First-principles data

ScFe2Si2 (space group Pbcm); DFT (r2SCAN); ΔEf: -0.57 eV atom⁻¹
(11-24)-oriented NdPdAs surface (space group P63/mmc); DFT (r2SCAN); work function φ: 3.39 eV
inverse spinel Zn2SnO4 (space group Imma); r²SCAN+rVV10 (remark: or more); hole effective mass in the heaviest direction: 50 mₑ
AgCd2AlTe4 (space group I-42m); DD-RSH-CAM with spin-orbit coupling; calculated energy by which the lowest direct gap exceeds the band gap with the DD-RSH-CAM functional: 0.00 eV
W2B (space group Cmcm), (111) surface; the study of adsorption in HSE06 (starting from r²SCAN's structures); HSE06-calculated hydrogen adsorption energy ΔE_H: -0.981 eV
Hg7As4Br6 (space group Pa-3), no spin; r²SCAN+rVV10; ΔEf: -0.37 eV atom⁻¹
Sr2InNbO6 (space group I4/m); DFT (r2SCAN); average volume per atom: 13.4 Å³/atom [observed: Sr2InNbO6 (P21/c): volume = 13.35 Å³/atom (diffraction)]
La9Ni5O19 (space group Pmma), neutral O vacancy, O-rich; DFT (r2SCAN); defect formation enthalpy ΔHf: 2.53 eV